Formula; Symmetry; System; observed; Method; Remark; Result
MoWO6; P4mm, #99; -; -; DFT (PBEsol); -; "a 5.304 angstrom; cell length c 3.963 angstrom"
RuNiGe2; Pmn2_1, #31; -; -; DFT (r2SCAN); -; "a 3.166 angstrom; unit cell dimension b 5.591 angstrom; cell length c 6.372 angstrom; D_calc 8.981 g/cm³; average nearest-neighbour interatomic distance 2.405 angstrom; shortest interatomic distance d_min 2.393 angstrom"
Ge2STe; Cm, #8; -; -; DFT (PBE); -; "a 7.532 angstrom; unit cell dimension b 4.034 angstrom; cell length c 6.893 angstrom; D_calc 5.103 g/cm³; average nearest-neighbour interatomic distance 2.598 angstrom; conventional unit cell angle β 108.6 °"
ZrTa4C5; I4/m, #87; -; -; DFT (PBEsol); -; "a 7.078 angstrom; cell length c 4.482 angstrom"
TaNbRu2; P4/mmm, #123; Hf_Ta, 1/8 substitution; -; DFT (PBE); -; "a 3.074 angstrom; cell length c 6.819 angstrom; average distance from the impurity site to the 8 nearest atoms 2.728 angstrom; volumetric strain based on volume per atom 0.234 %"
MoSi2-type OsAl2; -; Ge_Al, -1.6% (001) epitaxial strain, dopant fraction 1/32; -; DFT (PBE); -; "a 3.133 angstrom; cell length c 8.436 angstrom; average distance from the impurity site to the 14 nearest atoms 2.810 angstrom; volumetric strain based on volume per atom -0.058 %"
Si5C4Ge; I-4m2, #119; P_C (site 1 of 2), doped with 12.5% phosphorus; -; DFT (r2SCAN); -; "a 3.181 angstrom; cell length c 24.93 angstrom; average distance from the impurity site to the 4 nearest atoms 2.287 angstrom; volumetric strain based on volume per atom 5.761 %"
ZrSiC2; P6_3mc, #186; N_C (3-fold site), doped with 6.25% nitrogen; -; DFT (r2SCAN); -; "a 3.292 angstrom; cell length c 11.30 angstrom; average distance from the impurity site to the 3 nearest atoms 2.018 angstrom; volumetric strain based on volume per atom -0.506 %"
NbMoS4; Cm, #8; Te_S (site 3 of 4), 1/24 substitution; -; r2SCAN+D3(BJ); -; "a 12.31 angstrom; unit cell dimension b 3.276 angstrom; cell length c 5.679 angstrom; average distance from the impurity site to the 3 nearest atoms 2.731 angstrom; volumetric strain based on volume per atom 2.053 %"
Ge2SiC; Pmm2, #25; -; -; DFT (r2SCAN); doubtful: the cell's symmetry or starting geometry may have kept it from a lower structure; "a 3.197 angstrom; unit cell dimension b 3.769 angstrom; cell length c 5.282 angstrom"
wurtzite AlP; P6_3mc, #186; Te_P, 1/18 substitution; -; DFT (PBE); -; "a 3.925 angstrom; cell length c 6.373 angstrom; average distance from the impurity site to the 4 nearest atoms 2.681 angstrom; volumetric strain based on volume per atom 1.815 %"
Ga2TeSe; -; 2D form; -; DFT (r2SCAN); -; "a 3.936 angstrom; average nearest-neighbour interatomic distance 2.504 angstrom; out-of-plane distance between the outermost atoms 4.836 angstrom; mean separation ⟨d⟩ between tellurium and its 3 closest neighbors 2.628 angstrom"
Al3P2As; Imm2, #44; -; -; DFT (PBEsol); -; "a 3.917 angstrom; unit cell dimension b 11.75 angstrom; cell length c 5.539 angstrom; D_calc 2.838 g/cm³; average nearest-neighbour interatomic distance 2.382 angstrom; mean separation ⟨d⟩ between arsenic and its 4 closest neighbors 2.447 angstrom"
SnGeSe2; Cmc2_1, #36; -; -; DFT (r2SCAN); -; "a 5.872 angstrom; unit cell dimension b 5.942 angstrom; cell length c 11.97 angstrom; D_calc 5.556 g/cm³; average nearest-neighbour interatomic distance 2.643 angstrom; shortest interatomic distance d_min 2.571 angstrom"
PtPd2NiGe4; Pm, #6; As_Ge (next to 2 Ni, 3 Pd and 1 Pt), doped with 6.25% arsenic; -; DFT (PBE); -; "a 5.704 angstrom; unit cell dimension b 3.633 angstrom; cell length c 6.190 angstrom; average distance from the impurity site to the 6 nearest atoms 2.565 angstrom; volumetric strain based on volume per atom 0.418 %"
Ge3Si3N8; C2, #5; S_N (site 2 of 4), 1/16 substitution; -; DFT (PBEsol); -; "a 9.568 angstrom; unit cell dimension b 6.755 angstrom; cell length c 6.674 angstrom; average distance from the impurity site to the 3 nearest atoms 2.188 angstrom; volumetric strain based on volume per atom 5.011 %"
AgCuF4; P2_1/c, #14; -; -; DFT-LDA; -; "a 4.954 angstrom; unit cell dimension b 5.229 angstrom; cell length c 5.323 angstrom; D_calc 5.970 g/cm³; average nearest-neighbour interatomic distance 1.887 angstrom; conventional unit cell angle β 93.56 °"
MnBi2Te4; R-3m, #166; -; a = 4.334, c = 40.91 Å (diffraction); PBE+D3(BJ); -; "a 4.280 angstrom; cell length c 40.34 angstrom; D_calc 7.654 g/cm³; average nearest-neighbour interatomic distance 2.975 angstrom; average interlayer distance d 13.45 angstrom"
MgZnSe2; R-3m, #166; -; -; DFT (r2SCAN); -; "a 3.819 angstrom; cell length c 18.69 angstrom"
GaAl4P5; Cm, #8; In_Al (site 1 of 4), 1/12 substitution; -; DFT (PBE); -; "a 6.777 angstrom; unit cell dimension b 3.913 angstrom; cell length c 16.13 angstrom; average distance from the impurity site to the 4 nearest atoms 2.536 angstrom; volumetric strain based on volume per atom 1.545 %"
SnSiC2; P3m1, #156; B_Si (site 2 of 2), doped with 12.5% boron; -; DFT (PBE); -; "a 3.316 angstrom; cell length c 11.01 angstrom; average distance from the impurity site to the 4 nearest atoms 1.862 angstrom; volumetric strain based on volume per atom -2.031 %"
In2PO5; P-1, #2; -; a = 5.22, b = 6.322, c = 6.789 Å (crystal structure determination, on the paper's own axes); DFT (PBE); -; "a 5.330 angstrom; unit cell dimension b 6.456 angstrom; cell length c 6.972 angstrom"
MoSi3C4; P3m1, #156; -; -; DFT (PBEsol); -; "a 3.088 angstrom; cell length c 10.58 angstrom"
CoWP; Pnma, #62; -; -; DFT (PBEsol); -; "a 5.738 angstrom; unit cell dimension b 3.711 angstrom; cell length c 6.684 angstrom; D_calc 12.78 g/cm³; average nearest-neighbour interatomic distance 2.236 angstrom; shortest interatomic distance d_min 2.169 angstrom"
GeSi3; Cm; B substituting for Si (site 2 of 9), 11.1% B; -; DFT (PBEsol); -; "a 19.94 angstrom; unit cell dimension b 3.711 angstrom; cell length c 6.642 angstrom; average distance from the impurity site to the 4 nearest atoms 2.099 angstrom; volumetric strain based on volume per atom -7.230 %"
Li2PtSb; F-43m; -; -; DFT (PBE); -; a 6.355 angstrom
Bi2InGaO6; R3, #146; -; -; DFT (PBE); -; "a 5.725 angstrom; cell length c 15.03 angstrom"
Pd4Ni2Ge3; Amm2, #38; Li_Pd (site 3 of 3), doped with 12.5% lithium; -; DFT (r2SCAN); -; "a 3.423 angstrom; unit cell dimension b 11.09 angstrom; cell length c 6.544 angstrom; average distance from the impurity site to the 4 nearest atoms 2.556 angstrom; volumetric strain based on volume per atom -1.302 %"
MnP; -; (100)-cut slab, roughly 10 angstroms thick; -; DFT (PBEsol); -; "a 3.071 angstrom; unit cell dimension b 5.796 angstrom; average nearest-neighbour interatomic distance 2.252 angstrom; out-of-plane distance between the outermost atoms 9.521 angstrom"
YScAlN3; P3m1; -; -; DFT-LDA; -; "a 3.155 angstrom; cell length c 7.644 angstrom; D_calc 5.113 g/cm³; average nearest-neighbour interatomic distance 2.192 angstrom; shortest interatomic distance d_min 2.124 angstrom"
GeSi2N4; R3m, #160; Al_Ge (4-fold site), 1/4 substitution; -; DFT-LDA; -; "a 5.551 angstrom; cell length c 13.69 angstrom; average distance from the impurity site to the 4 nearest atoms 1.858 angstrom; volumetric strain based on volume per atom 0.184 %"
Pb3Si3N8; C2, #5; S_N (site 1 of 4), doped with 6.25% sulfur; -; DFT (r2SCAN); -; "a 9.872 angstrom; unit cell dimension b 7.425 angstrom; cell length c 6.897 angstrom; average distance from the impurity site to the 2 nearest atoms 2.270 angstrom; volumetric strain based on volume per atom 5.149 %"